{"compound": "BaSn2Sb2 (barium tin antimonide)", "space_group": "R-3m", "method": "r2SCAN", "volume [A^3/atom]": 34.8}
{"compound": "intermetallic LiY5Sn3", "space_group": "P63/mcm", "method": "PBE", "formation energy from the elements [eV atom⁻¹]": -0.62}
{"compound": "bismuth nickel manganese oxide (Bi2NiMnO6)", "space_group": "R3", "method": "r2SCAN+U fit to orders, mean field", "TC^MFA (total-energy mapping) [K]": 221}
{"compound": "KBaLaTeO6", "space_group": "P21", "method": "r2SCAN", "formation energy from the elements [eV atom⁻¹]": -2.44}
{"compound": "CuCoO2", "space_group": "P63/mmc", "system": "no spin", "method": "r2SCAN+U", "ρ [g cm⁻³]": 6.54}
{"compound": "barium titanium trisulfide (BaTiS3)", "space_group": "Cmc21", "system": "element: Ba", "method": "PBEsol, harmonic", "lowest Γ-point optical phonon frequency (PBEsol, negative if imaginary) [cm^-1]": -22, "GGA-PBEsol frequency of the top Gamma-point phonon excluding the LO shift [cm^-1]": 443, "minimum phonon wavenumber over wave vectors that double the unit cell (DFT-PBEsol, negative when imaginary) [cm^-1]": -9, "most negative phonon frequency (PBEsol, 0 if no imaginary modes) [cm^-1]": -22, "upper edge of the PBEsol phonon spectrum [cm^-1]": 443, "experiment": "BaTiS3 (hexagonal room-temperature phase, P63cm): highest zone-centre phonon 385 cm⁻¹ (300 K, polarized Raman)"}
{"compound": "Li3Ni2In3O8 (lithium nickel indium oxide)", "space_group": "C2", "method": "r2SCAN+U", "volume [A^3/atom]": 10.3}
{"compound": "TlW2O6 (thallium tungsten oxide)", "space_group": "Ima2", "system": "spin-restricted", "method": "r2SCAN", "ρ [g cm⁻³]": 8.08, "cohesive energy per atom [eV atom⁻¹]": 5.96, "electronic DOS g(EF) [per eV per atom]": 0.582}
{"compound": "Ba3MoO6 (barium molybdenum oxide)", "space_group": "P-1", "method": "r2SCAN", "ρ [g cm⁻³]": 6.03, "formation energy with respect to competing phases [meV/atom]": 28, "cohesive energy per atom [eV atom⁻¹]": 5.66}
{"compound": "RbAlSb2", "space_group": "P-421m", "method": "r2SCAN+rVV10", "formation energy from the elements [eV atom⁻¹]": -0.34}
{"compound": "RhZn2", "space_group": "I41/amd", "method": "r2SCAN", "volume [A^3/atom]": 13.6}
{"compound": "Ba(CN)2", "space_group": "Pnma", "method": "r2SCAN", "volume [A^3/atom]": 19.0}